Simulation summary

Within TPSS, In4AsN3 [Pm-3m] (remark: doubtful: it includes the strain energy of another functional's geometry) is found to have an energy of mixing ΔE_mix (reference states: InN and InAs, both in space group Fm-3m) of 392.2 meV/atom.
Tantalum at the tungsten position (TaW) (site 2 of 3) in ordered W0.75Mo0.25O3 [P4] (sublattice concentration 1/6) was studied in mBJ, where its calculated widest band gap in the vicinity of the Fermi level equals 1.001 eV and its calculated highest occupied to lowest unoccupied eigenvalue gap equals 0.000 eV.
Within HSE, the (001) surface of stishovite (SiO2) [P42/mnm] (9.4 Å film) is found to have a calculated direct gap Eg,dir of 4.428 eV. Experimentally, bulk SiO2 (P42/mnm) has an optical gap of 8.75 eV (single crystal, 290 K, optical absorption threshold).
Within SevenNet-l3i5 (machine-learned potential), cubic perovskite NbSrO3 [Pm-3m] is found to have an atomic volume of 13.7 A^3/atom. Measurements on NbSrO3 (Pnma) find a volume of 13.07 Å³/atom (diffraction).
Within PET-OMat-S+D3(BJ) (machine-learned potential), ordered Bi2Se0.5S2Te0.5 [Cm] is found to have a Hill shear modulus of 16.96 GPa, a VRH Young's modulus of 42.91 GPa, a maximum zone-centre phonon frequency ω_max of the modelled cell of 239.4 cm-1 and an energy of mixing ΔE_mix (reference states: Bi4Se5Te and Bi4S5Te, both in space group C2/m) of 2.173 meV/atom.
Within GGA-PBEsol, iron at the titanium position (FeTi) in TiHfN [Cmmm] (sublattice concentration 1/8) is found to have a lattice parameter along the a axis of 6.882 Å, a unit cell dimension b of 7.483 Å, a c of 3.104 Å, an avg. dopant–NN distance (3 neighbors) of 2.026 Å and a ΔV_atom/V_atom of -1.433 %.
Ag substituting for Pb in PbF2 [Fm-3m] (1 in 8) was studied in DFT-LDA, where its total spin magnetic moment of the cell equals 0.910 Bohr magnetons and its largest atomic spin magnetic moment equals 0.227 Bohr magnetons.
the A-type yttrium(III) oxide (0001) surface (5.8 Å thick) was studied in LDA (VWN) (remark: doubtful: it includes the strain energy of another functional's geometry), where its surface energy σ equals 1.12 J/m². In the lab, Y2O3 (cubic, Ia-3) shows a mean surface energy of 1.66 J/m² (surface enthalpy).
Within r²SCAN, the (100) surface of LaPd2Sb2 [P4/nmm] (9.3 Å film) is found to have an E_vac − EF of 4.20 eV.
the CrMoSi2 (001) surface [P2_1] (4.7 Å thick) was studied in GGA-PBEsol (remark: doubtful), where its average nearest-neighbor distance equals 2.331 Å, its separation of the film's two opposite outermost atomic planes equals 3.020 Å and its shortest interatomic distance equals 2.236 Å.
Within PET-OMAD-S (machine-learned potential), Ti3MoSi2C6 [C2] is found to have a formation enthalpy of 0.03 eV/atom.
Within PBE0@PBE, a sheet of CdCl2 [R-3m] (3 layers) is found to have a valence band maximum below the vacuum level of 9.34 eV.